Formula  Space group  Case  Method  Remark  E$_{vac}$ − E$_{CBM}$ [eV]  experimental value
MgH$_2$OCl$_2$(001) surface  Pnma, No. 62  5.6-Å-thick slab  v2-sregTM  -  1.67  -
SnLi$_2$K$_2$Te$_4$(110) surface  Fmm2, No. 42  13.0-Å-thick slab  LDA  -  4.28  -
SiP  -  Al$_\text{Si}$ center in a sheet, 1 of 32 replaced  GGA-PBEsol  doubtful  5.75  -
MoCuO$_4$-III(010) surface  -  9.7-Å-thick slab  GGA-PBEsol  not the ground state  6.50  -
Ge2SeTe  Cm  (010) surface, 6.1 Å film  LAK  -  4.14  -
ReOF2  -  Bi substituting for Re in a sheet, 1 in 8  r²SCAN  doubtful  6.81  -
Ta$_2$Ba$_2$O$_7$(110) surface  C2/m, No. 12  18.6-Å-thick slab  MGGAC  -  1.75  -
SnPb$_3$Se$_3$Te(110) surface  P4mm, No. 99  9.4-Å-thick slab  HSE06  -  3.66  -
ordered In$_{0.2}$Al$_{0.8}$As$_{0.4}$Sb$_{0.6}$(010) surface  Cm, No. 8  8.5-Å-thick slab  r²SCAN  -  4.02  -
ordered Cd$_{0.8}$Zn$_{0.2}$S$_{0.8}$Se$_{0.2}$(010) surface  Imm2, No. 44  4.1-Å-thick slab  r²SCAN+D3(BJ)  -  3.63  -
MnInI$_3$  -  (110)-oriented film, ≈8-Å-thick layer, indices in the ordered crystal's lattice basis  HSE12  not the ground state  3.28  -
BiSF  P3m1, No. 156  two-dimensional (2D) nanosheet, 2 monolayers  LDA  doubtful  6.13  -
ZnO(11$\bar{2}$0) surface  R3m, No. 160  9.7-Å-thick slab  r²SCAN  doubtful: the cell isn't fully relaxed  4.53  ZnO (P63mc): electron affinity 4.38 eV ((11-20) face)
AlInSrTe$_4$  -  (100)-oriented film, around 12 Å in thickness, indices relative to the ordered structure's axes, outermost Te exchanged for Se  HSE06  -  4.01  -
orthorhombic TlO$_4$Cl(001) surface  Pnma, No. 62  11.2-Å-thick slab  TASK  -  0.88  -
ZnSe(010) surface  Pmmn, No. 59  12.3-Å-thick slab  r²SCAN  -  3.68  ZnSe (cubic, F-43m): electron affinity 4.09 eV